First-principles data

Measurements on unstrained Nb1 O4 Sb1 (Pna21) find a volume of 13.47 Å³/atom (diffraction). At the r2SCAN level, Nb1 O4 Sb1 (Pna2_1) (biaxially strained by +0.5% in the (001) plane) shows a volume per atom of 13.7 Å³/atom.

At the PBE+D3(BJ) level, Bi1 Sb3 Te6 (R3m) (biaxially strained by +1.5% in the (010) plane) shows a volume per atom of 32.6 Å³/atom.

When Bi (R-3m) at ambient pressure is measured, the volume is 35.38 Å³/atom (diffraction). At the SevenNet-l3i5 (machine-learned potential) level, Bi-I (at 3 GPa) shows a volume per atom of 34.4 Å³/atom.

Experimentally, Ge (P43212) has a volume of 20.45 Å³/atom (diffraction). According to AM05, Ge (P43212) has a volume per atom of 20.7 Å³/atom.

At the r2SCAN level, Cu1 Ru3 (Pmm2) shows a volume per atom of 13.2 Å³/atom.

At the GFN1-xTB (tight binding) level, Ga1 In1 N2 (P3m1) (biaxially strained by -1% in the (0001) plane) shows a volume per atom of 14.8 Å³/atom.

At the PBEsol+D3(BJ) level, Ga1 In1 Se2 (R3m) (biaxially strained by -0.8% in the (0001) plane) shows a volume per atom of 24.7 Å³/atom.

According to PBE, Al6 Co1 (I4/mmm) has a volume per atom of 15.0 Å³/atom.

In the lab, NbC (Fm-3m) shows a volume of 11.16 Å³/atom (diffraction). According to PBE, rock-salt NbC (Fm-3m) has a volume per atom of 11.3 Å³/atom.

At the PBEsol level, Au2 Sc1 (Fd-3m) shows a volume per atom of 18.9 Å³/atom.

According to MACE-MPA-0 (machine-learned potential), RuCo2PdSi8 (P4/mmm) has a volume per atom of 14.2 Å³/atom.

At the PET-OMat-S (machine-learned potential) level, Na2VF6 (P-31m) shows a volume per atom of 13.4 Å³/atom.

According to PET-OMat-S (machine-learned potential), Al1 As1 In1 P1 (Pmm2) (biaxially strained by +1.5% in the (001) plane) has a volume per atom of 25.2 Å³/atom.

At the PBEsol level, Pd1 Pt1 Si2 (Pmn2_1) (-2% [100] uniaxial strain) shows a volume per atom of 14.8 Å³/atom.

At the LDA+U level, Cu2 Ga1 O4 Sc1 (P-3m1) shows a volume per atom of 11.5 Å³/atom.

At the PET-OMAD-S (machine-learned potential) level, Ge1 O4 Sn1 (P2/c) (biaxially strained by -3.6% in the (100) plane) shows a volume per atom of 10.1 Å³/atom.

At the PBEsol level, RuNb3O8 (R-3) shows a volume per atom of 10.3 Å³/atom.

In the lab, Cd (P63/mmc) shows a volume of 21.59 Å³/atom (diffraction). According to r2SCAN, Cd (Fm-3m) has a volume per atom of 21.7 Å³/atom.

According to LDA, Ga1 N2 Sc1 (P4/mmm) has a volume per atom of 10.2 Å³/atom.

At the PBE level, SnS2 (P42/mnm) shows a volume per atom of 25.0 Å³/atom.

In experiments on Si3N4 (P63/m), the volume is 10.39 Å³/atom (200 K, diffraction). At the r2SCAN level, beta-Si3N4 (P6_3/m) shows a volume per atom of 10.4 Å³/atom.

Experiment gives Fe3Pt (Pm-3m) a volume of 12.97 Å³/atom (diffraction). According to SevenNet-l3i5 (machine-learned potential), L12 Fe3Pt has a volume per atom of 13.1 Å³/atom.

According to PBE+D3(BJ), Al1 B2 N2 P1 (Cm) (-1.5% [001] uniaxial strain) has a volume per atom of 12.4 Å³/atom.

Experiment gives PbTe (Fm-3m) a volume of 33.61 Å³/atom (298 K, diffraction). At the r2SCAN level, rock-salt PbTe (Fm-3m) shows a volume per atom of 34.7 Å³/atom.

Measurements on unstrained SnO2 (P42/mnm) find a volume of 11.92 Å³/atom (diffraction). At the rigid-ion Morse (force field) level, rutile SnO2 (P4_2/mnm) (biaxially strained by -1% in the (001) plane) shows a volume per atom of 11.8 Å³/atom.

According to LDA, MnCoPtNi (Pmmm) (+4.5% biaxial strain in the (001) plane) (remark: doubtful) has a volume per atom of 12.0 Å³/atom.

As measured, GeO2 (P42/mnm) has a volume of 9.26 Å³/atom (diffraction). At the PBE+D3 level, alpha-cristobalite GeO2 (P41212) shows a volume per atom of 14.8 Å³/atom.

At the SevenNet-0 (machine-learned potential) level, La2 Ni1 Sb4 Zn1 (P-4m2) shows a volume per atom of 25.3 Å³/atom.

Experiment gives unstrained MgSiO3 (Pbcn) a volume of 10.76 Å³/atom (298 K, diffraction). According to PET-OMAD-S+D3(BJ) (machine-learned potential), protoenstatite (MgSiO3) (biaxially strained by +2.4% in the (001) plane) has a volume per atom of 11.0 Å³/atom.

According to PBE, Ge2 Pb1 Si1 (R3m) (biaxially strained by -2% in the (11-20) plane) has a volume per atom of 26.5 Å³/atom.

At the PBEsol level, RuCo2NiSi8 (Cmmm) (at 5 GPa) shows a volume per atom of 12.8 Å³/atom.

According to PET-OMat-S+D3(BJ) (machine-learned potential), In1 S1 Sb1 Te2 (R3m) has a volume per atom of 28.4 Å³/atom.